First-principles data

HgCd4S2Se3 (Cm, #8) was studied in PBEsol, where its volume equals 27.0 Å³ per atom.
Within PET-MAD-S 1.6 (machine-learned potential), SrMg2Pt (Cmcm, #63) is found to have a volume of 25.0 Å³ per atom.
Within r2SCAN, Mg2Pd5Ag4Au (Cm) is found to have a volume of 16.1 Å³ per atom.
Within HSE06, Cd3Zn2Te3Se2 (Cm, #8) is found to have a volume of 30.0 Å³ per atom.
Within SevenNet-l3i5 (machine-learned potential), C15 NbCo2 is found to have a volume of 12.8 Å³ per atom. Experiment gives it a volume of 12.95 Å³/atom (diffraction).
Within r2SCAN, Ca3WN3 (P6_3/m, #176) is found to have a volume of 17.7 Å³ per atom.
Within r2SCAN, Pt2Ni3Sn4 (P3m1, #156) is found to have a volume of 17.4 Å³ per atom.
ZrSbSe (Immm, #71) was studied in PET-OMAD-S (machine-learned potential), where its volume equals 22.6 Å³ per atom.
Within r2SCAN, Sc4Ag2ZnCd (C2/m, #12) is found to have a volume of 20.1 Å³ per atom.
CdHg3S3Se (Amm2, #38) was studied in r2SCAN, where its volume equals 26.8 Å³ per atom.
Within SevenNet-l3i5 (machine-learned potential), Y8FeSb3Te3Se (R-3m, #166) is found to have a volume of 29.3 Å³ per atom.
TiRu2NiSi2 (P4mm, #99) was studied in PBEsol, where its volume equals 12.6 Å³ per atom.